[HISS] trigonal HfSn2S2Se4 (P3m1): calculated electronic band gap = 1.52 eV
[LAK] Zr6GaSb (Pm-3), on the lattice of Ta6GaSb: calculated electronic band gap = 0.00 eV
[HSEsol] monoclinic Sc3InN4 (C2/m): calculated electronic band gap = 1.98 eV
[vdW-DF-C09] trigonal Sc2InGaO6 (P-3m1), -3% [0001] uniaxial strain: calculated electronic band gap = 2.06 eV
[DFT (r2SCAN)] monoclinic Ni4TeS3 (Pm), at the lattice parameters of Be4TeS3: calculated electronic band gap = 0.00 eV
[r²SCAN+SOC] orthorhombic PtRh2Cd (Cmmm), at the lattice parameters of PtRh2Zn: calculated electronic band gap = 0.00 eV
[HISS] MgScTi (P4/nmm): calculated electronic band gap = 0.00 eV
[hybrid DFT (HSE06)] tetragonal Ta2Ni4Al3Ga3 (I4/mmm): calculated electronic band gap = 0.00 eV
[DFT-PBEsol] monoclinic Sr4ZnCdBi4 (Cm) (remark: doubtful: the gap is so narrow that the bands may be crossed or inverted): calculated electronic band gap = 0.11 eV
[TASK] Y2WN4 (Fddd), on the lattice of La2WN4: calculated electronic band gap = 2.40 eV
[hybrid DFT (HSE06)] orthorhombic AgInSb (Ima2): calculated electronic band gap = 0.00 eV
[TM] orthorhombic GeSn3O8 (Pmmm): calculated electronic band gap = 1.16 eV
[DFT-PBEsol] cubic MgScPdCu (F-43m): calculated electronic band gap = 0.00 eV
[BLYP] wurtzite ZnTe (P63mc), +1.12% shear strain between [1-100] and [11-20]: calculated electronic band gap = 0.95 eV [experiment: ZnTe (P63mc): band gap 2.3 eV (nanostructure, micro-photoluminescence of single nanowires at room temperature)]
[r²SCAN+D3(BJ)-ATM] monoclinic Sr2Ca2Zn2Bi3As (Cm): calculated electronic band gap = 0.47 eV
[WC] orthorhombic Sn4SSe2Te (Cmmm), at the lattice parameters of Pb4SSe2Te: calculated electronic band gap = 0.00 eV
[SCAN] orthorhombic TiZrO4 (Pmc21): calculated electronic band gap = 3.19 eV [experiment: TiZrO4 (alloy, Pbcn): band gap 3.65 eV (diffuse reflectance at room temperature)]
[HSE06+D3(BJ)] rhombohedral Te2Se (R3m), (0001) in-plane biaxial strain of -3%, no out-of-plane cell relaxation: calculated electronic band gap = 0.67 eV
[DFT (r2SCAN)] monoclinic LiHTe (P21/m) (remark: doubtful: it relaxed to a cell whose proportions differ from the given one's by over 8%): calculated electronic band gap = 2.34 eV
[hybrid DFT (HSE06)] rhombohedral Ga5P3Sb2 (R3m): calculated electronic band gap = 0.27 eV
[hybrid DFT (HSE06)] orthorhombic Sc3Pt2Al (Immm), -2% biaxial strain parallel to (001): calculated electronic band gap = 0.00 eV
[SCAN+rVV10] monoclinic ZrW2S5Se (Cm), at 3 GPa: calculated electronic band gap = 0.00 eV
[HSE03] orthorhombic MnFe2Ga3 (Cmmm): calculated electronic band gap = 0.00 eV
[HISS] rhombohedral ZnScSe2 (R-3m), at the lattice parameters of MgScSe2: calculated electronic band gap = 0.00 eV
[TPSSh] Ag2HgZrS2TeSe (P1): calculated electronic band gap = 1.04 eV
[DD-r²SCANH] monoclinic HfZrO4 (Pc): calculated electronic band gap = 6.18 eV
[hybrid DFT (HSE06)] MgCd4O5 (I-4): calculated electronic band gap = 1.63 eV
[r²SCAN+SOC] tetragonal HfNbRh6 (P4/mmm): calculated electronic band gap = 0.00 eV
[hybrid DFT (HSE06)] hexagonal MoTe2 (P-6m2): calculated electronic band gap = 1.30 eV [experiment: MoTe2 (P63/mmc): band gap 1.0 eV (single crystal, resistivity versus temperature)]
[DD-r²SCANH] tetragonal NaAuC2 (P4/mmm): calculated electronic band gap = 2.68 eV
[DFT-PBEsol] orthorhombic NbMo4 (Fmmm) (remark: doubtful: it relaxed to a cell whose proportions differ from the given one's by over 8%): calculated electronic band gap = 0.00 eV
[DFT-PBEsol] La2PdZnAs2O2 (P-4m2), +2.4% biaxial strain in the (110) plane: calculated electronic band gap = 0.00 eV